- W<sub>2</sub>Co<sub>2</sub>CuAl<sub>3</sub> intermetallic in Pmmm, No. 47, at 12 GPa: PBE longest distance from W to its first shell of neighbours 2.689 Å, change in volume -5.538 %
- titanium platinum telluride (TiPtTe<sub>4</sub>) in P2/m, No. 10, at 4 GPa: PBE theoretical band gap 0.00 eV
- Li2MgBi in P4/mmm: r²SCAN density of states within about 0.2 eV of the Fermi level 0.210 states/eV per atom, mean Fermi velocity 8.886 10⁵ m/s
- γ-Nb4N3 in I4/mmm, +2% biaxial strain in the (001) plane: PBEsol lattice constant a 4.447 Å, lattice constant c 8.506 Å, density 8.168 g/cm³, mean distance to the nearest neighbour 2.140 Å, shortest distance from Nb to its first shell of neighbours 2.126 Å, longest distance from Nb to its first shell of neighbours 2.224 Å; vs expt.: unstrained Nb4N3 (γ, I4/mmm): a = 4.386, c = 8.683 Å; unstrained NbN0.75 (alloy, γ, I4/mmm): density = 8.32 g/cm³ (pycnometric)
- wurtzite BP in P63mc, +3% uniaxial strain along [11-20]: PBE volume 12.0 Å³/atom; vs expt.: unstrained BP (F-43m): volume = 11.68 Å³/atom (diffraction)
- IrSn4 in Ccce, -0.75% biaxial strain in the (001) plane: MACE-MPA-0 (machine-learned potential) energy relative to the unstrained cell 1.014 meV/atom, mean in-plane stress, positive in tension -0.929 GPa
- Cd2SnMgO4 in P4mm: r2SCAN+D3(BJ) mean electron mass 0.21 m_e
- cubic perovskite BaZrO<sub>3</sub>: PBE (remark: doubtful) hole mass (harmonic mean over directions) 1.266 m_e
- Sr2In2AlPb in P3m1, +3.6% uniaxial strain along [1-100], other dimensions held: PBE density of states within about 0.2 eV of the Fermi level 0.571 states/eV per atom, energy relative to the unstrained cell 5.844 meV/atom, uniaxial stress, positive in tension 1.827 GPa
- Y<sub>2</sub>NAs in P3m1, No. 156: PET-OMat-S (machine-learned potential) volume 24.8 Å³/atom
- Cd3STe2 in I-4m2: PET-OMAD-S (machine-learned potential) volume 30.8 Å³/atom
- magnesium lead selenide (MgPbSe<sub>2</sub>) in R3m, No. 160: PBEsol (remark: doubtful) hole mass (harmonic mean over directions) 0.604 m_e
- Sn3PtSe8 in C2/m: rev-vdW-DF2 hole mass (harmonic mean over directions) 0.296 m_e
- PdPtNi<sub>6</sub> intermetallic in Pmm2, No. 25: EAM (force field) lowest optical phonon at the zone centre (negative if imaginary) 93.74 cm⁻¹
- titanium vanadium ruthenium oxide (TiV<sub>2</sub>RuO<sub>6</sub>) in R3, No. 146: PET-OMat-S (machine-learned potential) elastic constant C11 4.23 GPa, elastic constant C12 396.1 GPa, elastic constant C13 163.9 GPa, elastic constant C33 275.0 GPa, elastic constant C44 42.22 GPa
- MoTiBa₂O₆ in No. 123, uniaxial strain ε = -3.6% along [110]: r2SCAN+rVV10 density of states within about 0.2 eV of the Fermi level 0.220 states/eV per atom
- SbTiO<sub>3</sub> in P4mm, No. 99: LDA (remark: not the ground state) net moment 0.00 μB/atom
- InAlN2 in P3m1: PET-OMAD-S (machine-learned potential) shear modulus (Hill average) 70.64 GPa, Young's modulus (Hill average) 184.6 GPa, elastic constant C11 252.6 GPa, elastic constant C12 115.1 GPa, elastic constant C13 94.34 GPa, elastic constant C33 325.2 GPa
- Sc3InN4 in P4/mmm, +2% uniaxial strain along [100]: PET-MAD-S 1.6 (machine-learned potential) lowest optical phonon at the zone centre (negative if imaginary) 126.6 cm⁻¹
- cesium manganese telluride (Cs<sub>2</sub>MnTe<sub>2</sub>) in Ibam, No. 72: HSE06 net moment 1.00 μB/atom
- bcc W: r²SCAN density of states within about 0.2 eV of the Fermi level 0.388 states/eV per atom, mean Fermi velocity 8.538 10⁵ m/s, shear modulus (Hill average) 159.2 GPa, Young's modulus (Hill average) 409.6 GPa, elastic constant C11 547.6 GPa, elastic constant C12 206.2 GPa; vs expt.: shear modulus = 153 GPa (bcc), Young's modulus = 410 GPa (wire), C11 = 501 GPa (bcc, single crystal, 298 K), C12 = 199 GPa (single crystal, 298 K)
- L10 NiFe, +1.5% biaxial strain in the (001) plane: EAM (force field) volume 11.4 Å³/atom; vs expt.: unstrained NiFe (P4/mmm): volume = 11.49 Å³/atom (diffraction)
- FeIr2Ni in P-6m2: PBEsol volume 12.5 Å³/atom
- tantalum niobium nitride (TaNb<sub>2</sub>N<sub>3</sub>) in P-6m2, No. 187: PET-OMat-S (machine-learned potential) volume 11.1 Å³/atom
- scandium indium nitride (ScInN<sub>2</sub>) in P4/mmm, No. 123: r2SCAN0 theoretical smallest direct gap 2.993 eV
- zirconium hafnium oxide (ZrHfO<sub>4</sub>) in P-4m2, No. 115, on the lattice of ZrTiO4: PBE0 theoretical band gap 6.85 eV
- scandium aluminum oxide (ScAlO<sub>3</sub>) in R3m, No. 160: LDA (remark: doubtful: it includes the strain energy of another functional's geometry) energy of formation -3.26 eV/atom
- RbPb2I5 in I4/mcm: PET-MAD-S 1.6 (machine-learned potential) (remark: without LO-TO splitting) top optical phonon 116 cm-1
- hafnium titanium oxide (Hf<sub>2</sub>Ti<sub>3</sub>O<sub>10</sub>) in R-3m, No. 166: SevenNet-l3i5 (machine-learned potential) energy of formation -3.04 eV/atom
- bismuth selenide (Bi<sub>2</sub>Se<sub>3</sub>), freestanding sheet: WC electron affinity 5.15 eV
- ZrNbCSi in R3m, No. 160: MACE-MPA-0 (machine-learned potential) (remark: without LO-TO splitting) top optical phonon 467 cm-1
- MnFe<sub>2</sub> intermetallic in P-3m1, No. 164, +0.75% biaxial strain in the (10-10) plane: PBE net moment 1.72 μB/atom